Calculations on CaY3Pt4Cd2 (C2) with DFT-HSE06 yield a mean density of states in a window of roughly ±0.2 eV centred on EF of 0.436 states/eV per atom.

Calculations on SnSTe (C2/m) with r2SCAN+rVV10 yield a calculated density of 5.350 g/cm^3, a mean nearest-neighbor separation of 2.708 Å, a length of lattice vector a of 13.36 Å, a lattice constant b of 3.873 Å, a unit cell dimension c of 6.710 Å and a β (conventional cell) of 95.36 deg.

With MACE-MPA-0 (machine-learned potential), we obtain for Cd₃Mn₃Se₄Te₂ (P3m1) (remark: not the ground state) an E_form of -0.45 eV/atom.

Calculations on Pd₂Se₂IBr₃ (Pm) (lattice fixed to that of Pd₂Te₂IBr₃) with DFT-r2SCAN yield a calculated minimum direct band gap of 0.778 eV.

With DFT-HSE06, we obtain for Al₄InNPAs₃ (Cm) an E_form of -0.58 eV/atom.

Calculations on K₂PdF₃Cl (Amm2) with DFT-r2SCAN yield a calculated minimum direct band gap of 1.815 eV.

Calculations on ordered Ge₀.₅Si₅.₅C (R3m) (uniaxial [0001] strain of -0.8%) with SevenNet-0 (machine-learned potential) yield an E_strain of 0.443 meV per atom and an applied uniaxial stress (σ > 0 for tension) of -1.024 GPa.

With DFT-r2SCAN, we obtain for BaPdSe₂O₆ (C2/c) a length of lattice vector a of 8.332 Å, a lattice constant b of 5.210 Å, a unit cell dimension c of 15.94 Å, a calculated density of 4.780 g/cm^3, a mean nearest-neighbor separation of 1.837 Å and a β (conventional cell) of 91.29 deg. Measurements on it find a = 8.083, b = 5.221, c = 16.004 Å (single crystal, 293 K, single-crystal X-ray diffraction, on the paper's own axes).

With DFT-HSE06, we obtain for La₂TiInO₆ (R-3) a calculated energy gap of 2.37 eV.

With DFT-HSE06, we obtain for Li₃NbSe₂Te₂ (Cmm2) a bulk modulus K of 9 GPa.

With DFT-r2SCAN, we obtain for Ge4Si3C (Pm) a volume of 18.7 Å^3/atom.

With DFT-PBEsol, we obtain for Cd₄MgSeTe₄ (I-4m2) an E_form of -0.50 eV/atom.

With DFT (LDA), we obtain for SrCaPt₂Zn (Imm2) a mean density of states in a window of roughly ±0.2 eV centred on EF of 0.419 states/eV per atom.

With DFT (LDA), we obtain for Ir₂Rh₂Cu (Cm) (P = 5 GPa) a volume of 12.9 Å^3/atom.

With DFT-PBEsol, we obtain for Ti₂Ru₂NiCuAl₂ (P-4m2) a volume of 13.3 Å^3/atom.

Calculations on LuSbTe (I4/mmm) with MACE-MPA-0 (machine-learned potential) yield a VRH shear modulus G of 32.40 GPa, a Young's modulus E in the Hill approximation of 82.79 GPa, an elastic stiffness constant C11 of 104.1 GPa, an elastic stiffness constant C12 of 57.56 GPa, an elastic stiffness constant C13 of 31.76 GPa and an elastic stiffness constant C33 of 109.2 GPa.